Calculated properties

Crystal, Space group, Case, Method, Remark, Result, observed
MgGeN2 (magnesium germanium nitride), P3m1, -1% biaxial strain in the (0001) plane, DFT (PBEsol), -, calculated E_gap 0.29 eV, "MgGeN2 (Pna21): band gap = 4.28 eV (film, optical transmittance)"
C36 NbCo2, P63/mmc, -, DFT (PBEsol), -, volume 12.2 A^3/atom, NbCo2 (Fd-3m): volume = 12.95 Å³/atom (diffraction)
ZnS (zinc sulfide), P3m1, -, DFT (PBEsol), -, ΔHf -0.82 eV/atom, ZnS (phase not stated): formation enthalpy = -205.98 kJ/mol (298.15 K)
PdTe2 (palladium ditelluride), Pa-3, -, r2SCAN+rVV10, -, frequency of the lowest Γ-point optical mode (negative values denote imaginary frequencies) 62.04 1/cm, -
TiCoPtAl, P4mm, on the lattice of TiRuPtAl, DFT (PBEsol), -, magnetic moment per atom 0.19 μB/atom, -
MoNiGe4, R-3m, -, DFT (PBEsol), -, ΔHf 0.02 eV/atom, -
HfTaNb2C4, Cmmm, -, MACE-MPA-0 (machine-learned potential), -, frequency of the lowest Γ-point optical mode (negative values denote imaginary frequencies) 105.8 1/cm, -
L12 Ni3Ge, Pm-3m, -, DFT (PBE), -, volume 11.5 A^3/atom, -
HfTiO4, Pmmm, -, DFT (PBE), doubtful, conduction-band effective mass 1.01 m0, -
Sc3GaO6, R3, -3% biaxial strain in the (11-20) plane, r2SCAN meta-GGA, -, volume 10.9 A^3/atom, -
Ba2MgCl4I2, I4/mmm, at 2 GPa, DFT (PBEsol), -, conduction-band effective mass 0.59 m0, -
Cs2MoZnF6, Fm-3m, -, MACE-MPA-0 (machine-learned potential), -, stiffness matrix element C11 29.46 GPa; stiffness matrix element C12 11.03 GPa; stiffness matrix element C44 -0.89 GPa, -
MoReC2Se2, P2/m, -, DFT (PBE), -, mean density of states in a window of roughly ±0.2 eV centred on EF 0.378 states/eV per atom, -
ScInN2, Pmn21, +0.8% uniaxial strain along [001], DFT (PBEsol), -, frequency of the lowest Γ-point optical mode (negative values denote imaginary frequencies) 95.89 1/cm; average high-frequency dielectric constant 6.988; orientationally averaged refractive index in the long-wavelength limit 2.643, -
WMoN2, Imm2, +1.6% biaxial strain in the (010) plane, MS2, -, mean density of states in a window of roughly ±0.2 eV centred on EF 0.402 states/eV per atom, -
Ti2Cl3I3, Amm2, +1% uniaxial strain along [100], PBE+D3(BJ), -, lattice parameter a 5.977 Å; cell parameter along the b axis 11.58 Å; lattice constant c 6.874 Å; density 4.068 g/cm3; mean NN distance 2.549 Å; shortest bond length from Ti to its first coordination sphere 2.418 Å, -
CuTe2Cl, -, "two-dimensional crystal, +3.6% biaxial strain in its plane", PET-MAD-S 1.6+D3(BJ) (machine-learned potential), -, "strain energy per atom 10.12 meV atom⁻¹; average in-plane stress σ2D (+ tensile, − compressive) 0.830 N/m", -
Ga8Te2Se3S3, Cm, -, rev-vdW-DF2, -, hole effective mass (harmonic mean over directions) 0.277 m0, -
ZrS2 (zirconium disulfide), P-3m1, -, DFT-LDA, -, volume 20.9 A^3/atom, -
NaLiCu2Se2, P4mm, "+3% uniaxial strain along [001], other dimensions held", MACE-MPA-0 (machine-learned potential), without LO-TO splitting, ω_max(Γ) 229 1/cm, -
SrRu2As2, I4/mmm, "-3% uniaxial strain along [100], other dimensions held", DFT (PBEsol), -, frequency of the lowest Γ-point optical mode (negative values denote imaginary frequencies) 110.9 1/cm, -
pyrochlore ytterbium titanate, -, -, r2SCAN meta-GGA, -, volume 11.3 A^3/atom, volume = 11.68 Å³/atom (diffraction)
ZrSSe, P-3m1, -, GFN1-xTB (tight binding), doubtful: it relaxed to a cell whose proportions differ from the given one's by over 8%, stiffness matrix element C33 55.79 GPa; stiffness matrix element C44 8.13 GPa; ν_VRH 0.327, -
Mo2IrCo, P3m1, -0.5% biaxial strain in the (0001) plane, PET-OMat-S (machine-learned potential), -, volume 14.2 A^3/atom, -